With PBEsol+D3(BJ), we obtain for ZnGeO3 [R-3c] (remark: doubtful: it includes the strain energy of another functional's geometry) a formation energy per atom of -1.40 eV atom⁻¹.
Calculations on AlGa3BP5 [R3m] with HSE06 (remark: doubtful: it includes the strain energy of another functional's geometry) yield a formation energy per atom of -0.37 eV atom⁻¹.
Calculations on Na2SiTeO6 [R3] with SevenNet-0 (machine-learned potential) yield a formation energy per atom of -1.84 eV atom⁻¹.
Calculations on ordered Cd0.5Zn0.5Au [P4/mmm] with MACE-MPA-0 (machine-learned potential) yield a formation energy per atom of -0.16 eV atom⁻¹.
Calculations on Rh5W2Mo [Amm2] with r²SCAN yield a formation energy per atom of -0.21 eV atom⁻¹.
With HSE06, we obtain for Ti2CrH2 [I4/mmm] a formation energy per atom of -0.08 eV atom⁻¹.
With LDA, we obtain for BaNiZnCl6 [P312] a formation energy per atom of -1.55 eV atom⁻¹.
Calculations on Ta4ZrNbC2N4 [Cm] with r²SCAN yield a formation energy per atom of -1.05 eV atom⁻¹.
Calculations on Pt3Fe [I4/mmm] with OFR2 (remark: doubtful: it includes the strain energy of another functional's geometry) yield a formation energy per atom of -0.17 eV atom⁻¹. In experiments on Pt3Fe (Pm-3m), the formation enthalpy is -82.6 kJ/mol (give or take 0.024).
With RPA@r2SCAN, we obtain for ordered Na0.5K0.5H [R3m] a formation energy per atom of -0.22 eV atom⁻¹.
Calculations on Mg3K2SiP4 [C222] with PBEsol yield a formation energy per atom of -0.55 eV atom⁻¹.
With LDA, we obtain for Cu6PtIrRh4 [Cm] (remark: doubtful: it includes the strain energy of another functional's geometry) a formation energy per atom of 0.12 eV atom⁻¹.
Calculations on InIrBe4 [F-43m] with r²SCAN yield a formation energy per atom of -0.28 eV atom⁻¹.
Calculations on tantalum digermanide [I4/mmm] with mBEEF yield a formation energy per atom of -0.21 eV atom⁻¹.
Calculations on RhIr2Mg3Si3 [P-62m] with SG4 yield a formation energy per atom of -0.55 eV atom⁻¹.
Calculations on In3AlZn2O8 [R-3m] with r²SCAN yield a formation energy per atom of -1.99 eV atom⁻¹.
With HSE06, we obtain for Zn4AuTa [P6/mmm] (remark: doubtful: it includes the strain energy of another functional's geometry) a formation energy per atom of -0.02 eV atom⁻¹.
With mBEEF, we obtain for Zn4AgLiAu6 [I4/mmm] (remark: doubtful: it includes the strain energy of another functional's geometry) a formation energy per atom of -0.30 eV atom⁻¹.
Calculations on BiZnI [Cmcm] with r2SCAN+rVV10 yield a formation energy per atom of -0.38 eV atom⁻¹.
Calculations on Rh2SbAsSe2 [P21] with r²SCAN yield a formation energy per atom of -0.63 eV atom⁻¹.
Calculations on CdAgCuSiS2Te2 [C2] with PET-OMat-S (machine-learned potential) yield a formation energy per atom of -0.29 eV atom⁻¹.
Calculations on Bi4Ga4CdSe [R3m] with HSE06 yield a formation energy per atom of -0.18 eV atom⁻¹.
With PBEsol, we obtain for Sn2WZrS8 [C2/m] a formation energy per atom of -0.70 eV atom⁻¹.
Calculations on Ti2MoRu [Fm-3m] with HSE06 yield a formation energy per atom of -0.43 eV atom⁻¹.
Calculations on PtNiRh10 [I4/mmm] with rVV10 (remark: doubtful: it includes the strain energy of another functional's geometry) yield a formation energy per atom of 0.03 eV atom⁻¹.
With LAK, we obtain for HfTiO4 [P-421m] (remark: doubtful: it includes the strain energy of another functional's geometry) a formation energy per atom of -3.65 eV atom⁻¹. When HfTiO4 (orthorhombic alpha-PbO2 type, disordered, Pbcn) is measured, the formation enthalpy is -2034 kJ/mol (powder, 298 K, oxide-melt solution calorimetry with tabulated oxide enthalpies).
With LDA, we obtain for ordered Mo0.5W0.5S3 [C2/m] (remark: doubtful: it includes the strain energy of another functional's geometry) a formation energy per atom of -0.46 eV atom⁻¹.
Calculations on GaYO2S [P4mm] with SevenNet-l3i5+D3(BJ) (machine-learned potential) yield a formation energy per atom of -2.39 eV atom⁻¹.
With r²SCAN, we obtain for ZnGa2ZrN4 [I-4] a formation energy per atom of -0.80 eV atom⁻¹.
Calculations on Nb2WMo [F-43m] with PET-OMAD-S (machine-learned potential) yield a formation energy per atom of -0.06 eV atom⁻¹.
With HSE06, we obtain for Sn2Zn2CaBa [P-3m1] a formation energy per atom of -0.57 eV atom⁻¹.
Calculations on Tl3YLa2S3TeSe2 [P1] with HSE06 yield a formation energy per atom of -1.58 eV atom⁻¹.